Computed values

Q: What does MACE-MPA-0 (machine-learned potential) give for YbSi (No. 63) (remark: without LO-TO splitting)?
A: The top optical phonon is 359 cm⁻¹.

Experiment gives GeO2 (P3121) at ambient pressure a highest zone-centre phonon of 960 cm⁻¹ (Raman).
Q: What does PET-OMat-S (machine-learned potential) give for α-quartz GeO2 (P3221) (at 3 GPa) (remark: without LO-TO splitting)?
A: The top optical phonon is 881 cm⁻¹.

Q: What does MACE-MPA-0 (machine-learned potential) give for Ba2CaSn3O9 (No. 123) (remark: without LO-TO splitting)?
A: The top optical phonon is 750 cm⁻¹.

Q: What does MACE-MPA-0 (machine-learned potential) give for ordered Sc0.5In0.5N (No. 156) (remark: without LO-TO splitting)?
A: The top optical phonon is 509 cm⁻¹.

Q: What does DFT (PBEsol) give for InAlN2 (P3m1) (on the lattice of GaAlN2) (remark: without LO-TO splitting)?
A: The top optical phonon is 890 cm⁻¹.

Q: What does DFT (PBEsol) give for Al3S4 (No. 227) (remark: without LO-TO splitting)?
A: The top optical phonon is 397 cm⁻¹.

Task: estimate the PET-OMat-S (machine-learned potential) result for ordered TiSi0.75Ge0.25 (No. 10) (remark: without LO-TO splitting).
Answer: top optical phonon 373 cm⁻¹

Task: estimate the PET-OMat-S (machine-learned potential) result for Sc2InGa3N6 (Pm) (remark: without LO-TO splitting).
Answer: top optical phonon 617 cm⁻¹

Task: estimate the MEAM (force field) result for MgLi2 (No. 227) (ε_biax = +2% in the (001) plane, all other strains zero) (remark: without LO-TO splitting).
Answer: top optical phonon 397 cm⁻¹

Task: estimate the DFT (PBE) result for ordered Sc0.6Al0.2Ga0.2N (No. 44) (under biaxial strain of +0.75% in the (010) plane) (remark: without LO-TO splitting).
Answer: top optical phonon 649 cm⁻¹

Task: estimate the PET-OMAD-S (machine-learned potential) result for PbSi2C2Sn (No. 156) (remark: without LO-TO splitting).
Answer: top optical phonon 834 cm⁻¹

Task: estimate the DFT-LDA result for a sheet of InGaS2 (on the lattice of InGaSe2) (remark: without LO-TO splitting).
Answer: top optical phonon 302 cm⁻¹

Task: estimate the SevenNet-l3i5 (machine-learned potential) result for ordered Cd0.25Zn0.75S (No. 38) (remark: without LO-TO splitting).
Answer: top optical phonon 315 cm⁻¹

Q: What does DFT (PBE) give for TaCd3 (No. 221) (remark: without LO-TO splitting)?
A: The top optical phonon is 162 cm⁻¹.

Task: estimate the DFT (PBEsol) result for BaHgSe2 (No. 166) (remark: without LO-TO splitting).
Answer: top optical phonon 255 cm⁻¹

Q: What does PET-OMat-S (machine-learned potential) give for Mn3NiF8 (No. 111) (remark: doubtful; without LO-TO splitting)?
A: The top optical phonon is 448 cm⁻¹.

Q: What does RPBE+D3 give for Li2LaGa (No. 225) (remark: without LO-TO splitting)?
A: The top optical phonon is 308 cm⁻¹.

Q: What does DFT-LDA give for ReAu2Cl6 (No. 148) (remark: not the ground state; doubtful; without LO-TO splitting)?
A: The top optical phonon is 359 cm⁻¹.

Q: What does PET-OMAD-S (machine-learned potential) give for ScGeSbTe4 (No. 119) (remark: without LO-TO splitting)?
A: The top optical phonon is 188 cm⁻¹.

Task: estimate the DFT (PBEsol) result for palmierite-type Sr3V2O8 (remark: without LO-TO splitting).
Answer: top optical phonon 891 cm⁻¹

In the lab, WSi2 (I4/mmm) shows a highest zone-centre phonon of 450 cm⁻¹ (film, Raman scattering).
Task: estimate the PET-OMAD-S (machine-learned potential) result for tetragonal WSi2 (remark: without LO-TO splitting).
Answer: top optical phonon 425 cm⁻¹

Q: What does RPBE give for CdHgSSe (P3m1) (remark: without LO-TO splitting)?
A: The top optical phonon is 233 cm⁻¹.

Task: estimate the PET-OMat-S (machine-learned potential) result for CoNiCu2 (Pmm2) (remark: without LO-TO splitting).
Answer: top optical phonon 273 cm⁻¹

Q: What does PET-MAD-S 1.6 (machine-learned potential) give for GeSc2Se2Te2 (No. 44) (remark: without LO-TO splitting)?
A: The top optical phonon is 232 cm⁻¹.

Q: What does DFT-LDA give for an ultrathin sheet of CdCl2 (uniaxial strain εyy = +2%, y in-plane and ⊥ shortest lattice vector) (remark: without LO-TO splitting)?
A: The top optical phonon is 238 cm⁻¹.

Q: What does rev-vdW-DF2 give for MoSTe (No. 160) (under biaxial strain of -1.6% in the (0001) plane) (remark: without LO-TO splitting)?
A: The top optical phonon is 410 cm⁻¹.

In the lab, unstrained Ba2ZnWO6 (Fm-3m) shows a highest zone-centre phonon of 822 cm⁻¹ (powder, Raman).
Task: estimate the DFT (PBEsol) result for cubic double perovskite Ba2ZnWO6 (+2.4% strain along the [110] axis, no transverse cell relaxation) (remark: without LO-TO splitting).
Answer: top optical phonon 791 cm⁻¹

Q: What does PET-OMat-S (machine-learned potential) give for Mn2NiGaAl4 (No. 47) (remark: without LO-TO splitting)?
A: The top optical phonon is 384 cm⁻¹.

Q: What does PET-OMat-S (machine-learned potential) give for Fe4Co3Pt (No. 229) (remark: without LO-TO splitting)?
A: The top optical phonon is 290 cm⁻¹.

Q: What does GFN1-xTB (tight binding) give for ordered GaP0.5As0.25Sb0.25 (No. 160) (remark: without LO-TO splitting)?
A: The top optical phonon is 331 cm⁻¹.

Q: What does PET-OMAD-S (machine-learned potential) give for Ba2InNbO6 (No. 123) (remark: without LO-TO splitting)?
A: The top optical phonon is 717 cm⁻¹.

Task: estimate the MACE-MPA-0 (machine-learned potential) result for NiMoP2 (No. 194) ([0001] axis strained uniaxially by +2.4%) (remark: without LO-TO splitting).
Answer: top optical phonon 284 cm⁻¹